First-principles data

When hafnium vanadium sulfide (HfVS4) in Cmmm is calculated with DFT-PBEsol, the magnetic moment is 0.2 μB/atom. When gallium aluminum antimonide (Ga5AlSb6) in P3m1 is calculated with DFT-r2SCAN, the volume is 29 Å³/atom. We ran rev-vdW-DF2 on VSnSeTe3 in P3m1 and found that its volume is 27 Å³/atom. When beryllium gold sulfide (BeAu4S6) in R-3m is calculated with DFT-PBE, the density of states within about 0.4 eV of the Fermi level is 0.322 states/eV per atom. When Ag2Cu3NiAl2 intermetallic in R3m (under 3 GPa) is calculated with DFT-PBE, the density of states within about 0.2 eV of the Fermi level is 0.326 states/eV per atom. We ran DFT-PBE on silver lithium oxide (AgLi7O4) in R-3m and found that its formation energy is -1.4 eV/atom. We ran DFT-PBE on VHfSi2 in Pmmm (remark: without LO-TO splitting) and found that its highest zone-center phonon is 383 cm-1. We ran r2SCAN+rVV10 on molybdenum tin sulfide (MoSn2S6) in C2/m (uniaxial [100] strain of +2%, laterally clamped) and found that its density of states within about 0.2 eV of the Fermi level is 0.243 states/eV per atom, its spin polarisation near the Fermi level is 35.68 % and its largest spin moment on one atom is 1.358 μB. When palladium nickel antimonide (Pd2NiSb) in Pmma is calculated with DFT-PBE, the volume is 16 Å³/atom. We ran DFT-PBEsol on Ga4PAs2Sb in R3m (+3% biaxial strain in the (0001) plane) and found that its volume is 25 Å³/atom. We ran MACE-MPA-0 (machine-learned potential) on barium scandium niobium oxide (Ba2ScNbO6) in P4/mmm and found that its formation energy is -3.2 eV/atom. We ran DFT-PBEsol on ordered Ba0.5Ca0.5RuO3 in I-42m and found that its formation energy is -1.8 eV/atom. We ran rVV10 on Ge2VBiS5 in P3m1 and found that its density is 4.799 g/cm³, its mean distance to the nearest neighbour is 2.638 Å, its lattice constant a is 3.847 Å, its lattice constant c is 15.27 Å and its mean distance from the Bi site to its 6 nearest neighbours is 2.872 Å. We ran DFT-PBE on C15 Ir2Sr (uniaxial [111] strain of -2.4%) and found that its energy relative to the unstrained cell is 5.870 meV/atom and its uniaxial stress, positive in tension is -4.011 GPa. We ran AM05 on ordered SnS0.2Te0.8 in I4/mmm (remark: without LO-TO splitting) and found that its highest zone-center phonon is 178 cm-1. We ran vdW-DF-cx on Cs3Cl2Br in Immm (uniaxial [100] strain of -3.6%, laterally clamped) and found that its calculated smallest direct gap is 4.844 eV. When nickel arsenide (NiAs) in Cmc2_1 is calculated with revPBE (remark: doubtful), the volume is 15 Å³/atom. In the lab, it shows a volume of 14.27 Å³/atom (diffraction). When GeSb2Se4 in R-3m is calculated with vdW-DF-C09, the volume is 25 Å³/atom. When Pd2NiSi6 in Immm is calculated with DFT (LDA), the volume is 15 Å³/atom. We ran DFT-PBE on cubic perovskite MgCsF3 and found that its static dielectric constant is 8. We ran DFT-r2SCAN on ordered Mg0.75Cd0.125Zn0.125Se in Cmmm and found that its hole mass (harmonic mean over directions) is 0.438 m_e. We ran DFT-PBEsol on VMnNP in Cc (+1.6% biaxial strain parallel to (001), zero out-of-plane strain) and found that its mean distance to the nearest neighbour is 2.001 Å, its shortest distance from V to its first shell of neighbours is 1.970 Å and its longest distance from V to its first shell of neighbours is 2.096 Å. When SnGe2O6 in C2 (+2.4% biaxial strain parallel to (001), zero out-of-plane strain) is calculated with DFT-r2SCAN, the electron effective mass is 0.41 m_e. When ThCrSe3 in Cmcm is calculated with SevenNet-l3i5 (machine-learned potential) (remark: without LO-TO splitting), the highest zone-center phonon is 206 cm-1.